DFT results

Task: estimate the PBEsol result for Ca2LaNiSr (space group #123) (biaxially strained by -0.75% in the (100) plane).
Answer: lowest optical phonon at the zone centre (negative if imaginary) 56.08 cm⁻¹

Task: estimate the LDA result for CaSnO3 (space group R3c).
Answer: lowest optical phonon at the zone centre (negative if imaginary) 186.7 cm⁻¹

Q: What does r2SCAN give for C7Ge5Ti2 (space group #160) (in the Ti2Si5C7 lattice)?
A: The lowest optical phonon at the zone centre (negative if imaginary) is 43.33 cm⁻¹.

Task: estimate the PET-OMat-S+D3(BJ) (machine-learned potential) result for ceria (CeO2) (biaxially strained by +1.5% in the (111) plane).
Answer: lowest optical phonon at the zone centre (negative if imaginary) 259.8 cm⁻¹, mean lattice thermal conductivity at 300 K 12.42 W/(m K), lattice thermal conductivity across the c axis at 300 K 11.72 W/(m K), lattice thermal conductivity along the c axis at 300 K 13.84 W/(m K) and mean lattice thermal conductivity at 300 K with a single isotope of each element 12.44 W/(m K)
In the lab, unstrained CeO2 (Fm-3m) shows a thermal conductivity of 11.5 W/(m K) (ceramic, 311 K, not fully dense, bulk density 6.20 g/cm3, high vacuum apparatus), a thermal conductivity of 14.1 W/(m K) (polycrystal, 95% dense, 295 K) and a thermal conductivity of 11.5 W/(m K) (ceramic, 310.9 K, bulk density 6.20 g/cm3).

Task: estimate the PBEsol result for Y3AgGa2 (space group P4/mmm).
Answer: lowest optical phonon at the zone centre (negative if imaginary) 73.09 cm⁻¹

Q: What does SevenNet-0 (machine-learned potential) give for TiRuCoGa (space group F-43m)?
A: The lowest optical phonon at the zone centre (negative if imaginary) is 113.3 cm⁻¹.

Task: estimate the rVV10 result for SSeTa (space group #10) (in the PtSeS lattice).
Answer: lowest optical phonon at the zone centre (negative if imaginary) 32.90 cm⁻¹

Q: What does HSE06 give for NbNi5 (space group Cmmm)?
A: The lowest optical phonon at the zone centre (negative if imaginary) is 159.4 cm⁻¹.

Task: estimate the r2SCAN+rVV10 result for GeS (space group #156) (biaxially strained by +2% in the (0001) plane).
Answer: lowest optical phonon at the zone centre (negative if imaginary) 234.2 cm⁻¹

Q: What does PET-MAD-S 1.6 (machine-learned potential) give for AgAl2Cu2 (space group #156)?
A: The lowest optical phonon at the zone centre (negative if imaginary) is 97.19 cm⁻¹.

Q: What does PBEsol give for O3Sr (space group #41) ([100]–[010] shear strain: +3%)?
A: The lowest optical phonon at the zone centre (negative if imaginary) is 58.17 cm⁻¹, the mean electronic relative permittivity is 3.105 and the long-wavelength refractive index (mean over directions) is 1.762.

Task: estimate the rVV10 result for AtBr3 (space group #36) (in the AtCl3 lattice).
Answer: lowest optical phonon at the zone centre (negative if imaginary) 21.81 cm⁻¹